DFT results

compound, symmetry, system, theory, remark, result, experiment
Mo3C2, R-3c, -, BLYP, -, density of states within about 0.2 eV of the Fermi energy 0.818 states/eV per atom, -
Sn₄Se₂STe, Cmmm, -, LDA, without LO-TO splitting, highest-frequency Γ mode without LO–TO splitting 164 cm^-1, -
L10 PtPd, P4/mmm, -, PBEsol+DMFT, -, largest screened d-shell local moment in the paramagnetic phase 0.088 μ_B; max. d-shell μ_inst 0.770 μ_B; quasiparticle mass enhancement 1/Z 1.069, -
BaGa, R3̄m, +1.5% [112̄0] uniaxial strain, PET-OMat-S (machine-learned potential), without LO-TO splitting, highest-frequency Γ mode without LO–TO splitting 191 cm^-1, -
Ca₄LaB₃O₁₀, Cm, 7.5 GPa, PBEsol, -, min. optical phonon freq. at Γ (imag. as negative) 27.97 cm^-1; average electronic part of the relative permittivity 3.355; direction-averaged n(0) 1.832, -
CoPt₂Sn, P4/mmm, at the lattice parameters of RhPt₂Sn, PBEsol+SOC, -, computed band gap 0.00 eV, -
TaWN₂, Cmc2₁, -, PET-OMAD-S (machine-learned potential), without LO-TO splitting, highest-frequency Γ mode without LO–TO splitting 568 cm^-1, -
Hf3ZrC2N2, P4mm, -, WC, -, formation enthalpy -1.52 eV per atom, -
Tl₂ZnGeS₄, I4̄2m, -, PBEsol, -, formation enthalpy -0.49 eV per atom, -
Hf2VSe4Te2, P3m1, -, rVV10, -, density of states within about 0.2 eV of the Fermi energy 0.418 states/eV per atom; electron spin polarization in an energy window around E_F 60.09 %; G_VRH 18.64 GPa; Young's modulus E in the Hill approximation 47.08 GPa; C11 84.16 GPa; C12 28.94 GPa, -
BeZnSe₂, P4̄m2, -, PBEsol+D3(BJ), doubtful: it includes the strain energy of another functional's geometry, ΔE relative to Pmn21 6.09 meV atom⁻¹, -
wurtzite AlN, P63mc, +1% uniaxial strain along [0001], r2SCAN, -, atomic volume 10.5 Å3/atom, unstrained AlN (P63mc): volume = 10.43 Å³/atom (diffraction)
GeAsSe, Pnna, ε_biax = +3% in the (001) plane, DD-PBE0, -, computed band gap 1.66 eV, -
Al₂InGa₂As₅, Cm, ε_biax = -1.2% in the (010) plane, PET-OMAD-S+D3(BJ) (machine-learned potential), -, E_strain 2.822 meV atom⁻¹; mean biaxial stress (tension positive) -1.635 GPa, -
scandium orthoarsenate, I4₁/a, -, r2SCAN, -, CBM effective mass 0.96 m_0, -
TaPd₂Al, P4/mmm, ε_biax = -1% in the (001) plane, HSE06, -, min. optical phonon freq. at Γ (imag. as negative) 116.2 cm^-1, -